Calculated properties

compound, space group, case, theory, result, experimental value
Cu₄PbSiS₄Se₂, "Cm, no. 8", ε_biax = -3.6% in the (001) plane, SevenNet-0 (machine-learned potential), strain energy 13.15 meV atom⁻¹; mean in-plane normal stress in the tension-positive convention -2.878 GPa, -
nickel (Ni), -, -, SevenNet-l3i5 (machine-learned potential), cell volume per atom 10.8 Å³ per atom, volume = 10.94 Å³/atom (diffraction)
CaLaFe₄Ge₄, "P4/mmm, no. 123", -, GGA-PBEsol, formation energy -0.43 eV/atom, -
Pd₇In, "I4/mmm, no. 139", at p = 7.5 GPa, GGA-PBEsol, electronic density of states near the Fermi level (within about 0.2 eV) 1.216 states/eV per atom, -
AlAsO4, C2221, -, SCAN0, cell volume per atom 15.2 Å³ per atom, AlAsO4 (P3121): volume = 13.66 Å³/atom (diffraction)
C₁₀H₁₀O₄Te₂, "P1̄, no. 2", -, rVV10, orientationally averaged effective hole mass (harmonic average) 1.140 mₑ, -
HfZrTaS₆, "P3m1, no. 156", -, r2SCAN+D3(BJ), cell volume per atom 21.3 Å³ per atom, -
C₄H₁₂Si, "Pnma, no. 62", at p = 4 GPa, rVV10, cell volume per atom 7.2 Å³ per atom, -